Calculations on IrPtNi2Si4 [Pm] with GGA-PBEsol yield a lattice constant a of 5.352 Å, a lattice constant b of 3.365 Å, a lattice constant c of 5.849 Å, a density of 9.725 g/cm³, a mean distance to the nearest neighbour of 2.319 Å and a β of the conventional cell of 90.23 °.

With r²SCAN, we obtain for NbW2Mo3 [C2/m] (-0.8% biaxial strain in the (010) plane) a longest distance from W to its first shell of neighbours of 2.774 Å and a strain normal to the (010) plane of 0.701 %.

With PET-MAD-S 1.6 (machine-learned potential), we obtain for TaSiCSn [P3m1] (remark: without LO-TO splitting) a highest zone-center phonon frequency of 911 cm⁻¹.

With PET-OMat-S (machine-learned potential), we obtain for Sc5C3N [P63mc] a lowest optical phonon at the zone centre (negative if imaginary) of 54.15 cm⁻¹.

Calculations on skutterudite CoP3 (biaxially strained by +1.5% in the (111) plane, cell otherwise fixed) with GGA-PBE yield a mean distance to the nearest neighbour of 2.240 Å, a shortest distance from Co to its first shell of neighbours of 2.235 Å and a longest distance from Co to its first shell of neighbours of 2.252 Å.

With r²SCAN, we obtain for HfVMo2N4 [Pmm2] (at the lattice parameters of HfZrMo2N4) a density of states within about 0.2 eV of the Fermi level of 0.373 states/eV per atom.

With PET-OMat-S (machine-learned potential), we obtain for zircon-type TmVO4 (-2% [110] uniaxial strain) an energy relative to the unstrained cell of 1.244 meV/atom and a uniaxial stress, positive in tension of -1.503 GPa.

With GGA-PBEsol, we obtain for ordered Hg3Sb1.5As0.5 [R-3m] (remark: doubtful) a density of states within about 0.2 eV of the Fermi level of 0.474 states/eV per atom.

Calculations on ScNbO4 [P-4m2] with PW91 (remark: doubtful: it includes the strain energy of another functional's geometry) yield a formation energy of -3.0 eV per atom.

Calculations on Cd3CuO4 [C2/m] with HSE06 yield a net magnetic moment of 0.1 μB per atom.

With PBE+D3(BJ), we obtain for RbLuAsI [R3m] (external pressure of 2 GPa) a volume of 31 Å³ per atom.

With GGA-PBE, we obtain for Ag6ZnIn [P4/mmm] a volume of 18 Å³ per atom.

With rigid-ion Morse (force field), we obtain for ZrO2 [Pca21] (+1.5% [010] uniaxial strain) a volume of 11 Å³ per atom. In experiments on unstrained ZrO2 (Pca21), the volume is 11.28 Å³/atom (diffraction).

With PET-OMat-S (machine-learned potential), we obtain for rock-salt YAs a shear modulus (Hill average) of 48.53 GPa, a Young's modulus (Hill average) of 119.4 GPa, an elastic constant C11 of 173.6 GPa, an elastic constant C12 of 23.72 GPa and an elastic constant C44 of 36.02 GPa.

Calculations on FeCoNi [P3m1] with MACE-MPA-0 (machine-learned potential) (remark: without LO-TO splitting) yield a highest zone-center phonon frequency of 222 cm⁻¹.

With PET-OMat-S (machine-learned potential), we obtain for Cd7Se2Te5 [R3m] a volume of 34 Å³ per atom.